Formula & Symmetry & Case & lab value & Theory & Remark & Theoretical energy gap [eV] \\
\hline
TiSi2O6 & C2 & biaxially strained by -0.8% in the (001) plane & - & SCAN & - & 4.76 \\
GST124 & - & nanosheet & - & HSE06@PBE & - & 0.75 \\
CdSn3S4 & R-3m & - & - & DFT (PBE) & doubtful: the gap is so narrow that the bands may be crossed or inverted & 0.09 \\
orthorhombic tridymite (silica) & C2221 & - & SiO2 (quartz, P3121): band gap 9.0 eV (approximate) & r2SCAN meta-GGA & - & 6.33 \\
FeSi-type ruthenium monosilicide & P213 & - & band gap 0.26 eV (electrical transport) & rSCAN & - & 0.29 \\
Ag3AsO3 & R3c & +2% (0001) biaxial strain, out-of-plane dimension fixed & - & AM05 & - & 1.98 \\
Y2InN3 & Immm & - & - & HSE06@PBE & - & 2.42 \\
wurtzite aluminum antimonide & P63mc & shear strain of +4.5% between the [11-20] and [0001] directions & unstrained AlSb (cubic, F-43m): band gap 1.62 eV (298 K) & DFT (PBEsol) & - & 0.81 \\